DFT results

Q: What does r2SCAN0 give for WAlO₄ (#12) (+2.4% (001) biaxial strain)?
A: The computed band gap is 3.24 eV.

In the lab, SrTiO3 (cubic perovskite) shows a band gap of 3.3 eV (stated as direct at zone centre).
Task: estimate the HSE result for SrTiO3 (P4mm).
Answer: computed band gap 3.36 eV

Q: What does GGA-PBEsol give for FeTi₂Si₂ (#127) (+1.5% (100) biaxial strain)?
A: The computed band gap is 0.00 eV.

Q: What does GGA-PBEsol give for BaLa₅O₈ (#82)?
A: The computed band gap is 0.00 eV.

Task: estimate the PBEsol+U result for BaTiTe3 (P3m1).
Answer: computed band gap 0.33 eV

Task: estimate the GGA-PBEsol result for CaV₂In₄ (#139) (cell parameters taken from CaTi₂In₄).
Answer: computed band gap 0.00 eV

Experimentally, CuSbS2 (Pnma) has a band gap of 1.5 eV (direct, p-type).
Task: estimate the PBEsol+D3 result for chalcostibite CuSbS₂.
Answer: computed band gap 0.75 eV

Q: What does HSE give for ScInGaCoO6 (R3)?
A: The computed band gap is 4.50 eV.

Q: What does HSE03 give for Ti₂AlRuN₄ (#187)?
A: The computed band gap is 0.00 eV.

Task: estimate the AM05 result for ordered Ba₀.₅Ca₀.₅Al₂Se₂Te₂ (#21).
Answer: computed band gap 2.08 eV

Q: What does HSE give for Ni6AgAl2 (Fmmm) (remark: doubtful: it relaxed to a cell whose proportions differ from the given one's by over 8%)?
A: The computed band gap is 0.00 eV.

Q: What does B1WC give for Mg₆Te₅Se (#12)?
A: The computed band gap is 1.35 eV.

Task: estimate the GGA-PBEsol result for HfZr2SiC4 (P3m1).
Answer: computed band gap 0.91 eV

When unstrained MoO3 (orthorhombic alpha-MoO3, Pnma) is measured, the band gap is 3.2 eV.
Task: estimate the HSE result for MoO₃ (#63) (under uniaxial strain of +1% in the [010] direction, other dimensions fixed).
Answer: computed band gap 1.10 eV

Q: What does BLYP give for YIn₂AlN₄ (#139)?
A: The computed band gap is 0.29 eV.

Task: estimate the Hartree-Fock result for ordered Ga₀.₅Al₀.₅Se (#140) (+1.5% (001) biaxial strain).
Answer: computed band gap 5.36 eV